Calculated properties

MgAg4Ga4 (C2/m, monoclinic) / r2SCAN meta-GGA / volume 17.8 Å³/atom
Sr2MgTcO6 (Fm-3m) / r2SCAN meta-GGA / volume 12.2 Å³/atom
V2FeB2 (P4/mbm, tetragonal) / r2SCAN meta-GGA / volume 9.4 Å³/atom
Y3PtSn2 (Pnma) / r2SCAN meta-GGA / volume 26.4 Å³/atom
HfCoNiZn (F-43m, cubic) / r2SCAN meta-GGA / volume 13.6 Å³/atom
SrCrF6 (Fm-3m, cubic) / r2SCAN+U / volume 19.0 Å³/atom; vs measured: SrCrF6 (R-3m): volume = 12.52 Å³/atom (diffraction)
YIn2GaI6 (R3, rhombohedral) / r2SCAN+rVV10 / volume 42.1 Å³/atom
TiTa6Nb5 (Immm, orthorhombic) / r2SCAN meta-GGA / volume 17.9 Å³/atom